magnesium tin oxide (MgSn<sub>3</sub>O<sub>4</sub>) in P4mm; rev-vdW-DF2; mean atomic volume: 17.9 Å³/atom
MgPb<sub>2</sub>SSe<sub>2</sub> in Immm, under biaxial strain of +1% in the (010) plane; MACE-MPA-0 (machine-learned potential); mean atomic volume: 26.8 Å³/atom
NaZnO4 in P2/m, +0.75% uniaxial strain along [010]; DFT-LDA; mean atomic volume: 10.2 Å³/atom
CdHgZn2S4 in P3m1, +1% biaxial strain in the (10-10) plane; Stillinger-Weber (force field); mean atomic volume: 22.5 Å³/atom
PtAg3 in Pm-3m, +2.25% biaxial strain in the (001) plane; DFT (PBEsol); mean atomic volume: 16.2 Å³/atom
Hf2CSi in Pmmn, at 3 GPa; DFT (PBEsol); mean atomic volume: 15.1 Å³/atom
C<sub>4</sub>GeSi<sub>5</sub> in Imm2, under biaxial strain of -2.25% in the (001) plane; DFT (PBEsol); mean atomic volume: 11.5 Å³/atom
B1 BrLi; MACE-MPA-0 (machine-learned potential); mean atomic volume: 21.1 Å³/atom [measured: volume = 20.81 Å³/atom (diffraction)]
gamma-O<sub>7</sub>Si<sub>2</sub>Y<sub>2</sub> in P2<sub>1</sub>/c; MACE-MPA-0 (machine-learned potential); mean atomic volume: 13.3 Å³/atom [measured: O7Si2Y2 (C2/m): volume = 12.92 Å³/atom (280 K, diffraction)]
AsBi<sub>5</sub>Se<sub>3</sub>Te<sub>3</sub> in P3m1, under biaxial strain of +3% in the (0001) plane; PBE+D3(BJ); mean atomic volume: 30.5 Å³/atom
fluorite O<sub>2</sub>Ti in Fm-3m; DFT-LDA; mean atomic volume: 8.9 Å³/atom [measured: O2Ti (P42/mnm): volume = 10.39 Å³/atom (diffraction)]
Hg<sub>5</sub>SSe<sub>2</sub>Te<sub>2</sub> in R3m; PET-OMAD-S (machine-learned potential); mean atomic volume: 30.4 Å³/atom
2H-Se<sub>2</sub>W in P6<sub>3</sub>/mmc; DFT-LDA; mean atomic volume: 19.5 Å³/atom [measured: volume = 20.15 Å³/atom (diffraction)]
zincblende GaP, uniaxially strained by -1% along [110]; PET-OMat-S (machine-learned potential); mean atomic volume: 20.7 Å³/atom [measured: unstrained GaP (F-43m): volume = 20.24 Å³/atom (diffraction)]
GeN<sub>4</sub>Si<sub>2</sub> in Cc, uniaxially strained by -2% along [001]; MACE-MPA-0 (machine-learned potential); mean atomic volume: 10.3 Å³/atom
B2 MoW in Pm-3m, uniaxially strained by -4.5% along [111]; EAM (force field); mean atomic volume: 15.6 Å³/atom
stannite-type CdCu<sub>2</sub>Se<sub>4</sub>Sn, 1 GPa; r2SCAN meta-GGA; mean atomic volume: 24.2 Å³/atom [measured: CdCu2Se4Sn (I-42m) at ambient pressure: volume = 24.26 Å³/atom (diffraction)]
gallium aluminum oxide (GaAlO<sub>3</sub>) in P2<sub>1</sub>, uniaxially strained by +1.5% along [100]; PET-MAD-S 1.6 (machine-learned potential); mean atomic volume: 13.9 Å³/atom
Al<sub>2</sub>Ge<sub>2</sub>Te<sub>5</sub> in P-3m1, under biaxial strain of -2.4% in the (0001) plane; rev-vdW-DF2; mean atomic volume: 26.5 Å³/atom
SbNiS3 in C2/m; DFT-LDA; mean atomic volume: 18.5 Å³/atom
PdAuAg6 in P4/mmm, -2.4% biaxial strain in the (001) plane; LAK; mean atomic volume: 18.5 Å³/atom
STe<sub>2</sub>Zn<sub>3</sub> in P3m1; Stillinger-Weber (force field); mean atomic volume: 25.5 Å³/atom
GeSi<sub>4</sub>Sn in P-1, uniaxially strained by -1.5% along [010]; DFT (PBEsol); mean atomic volume: 22.3 Å³/atom
Cd<sub>4</sub>Hg<sub>4</sub>S<sub>7</sub>Se in Pm; SevenNet-0 (machine-learned potential); mean atomic volume: 27.1 Å³/atom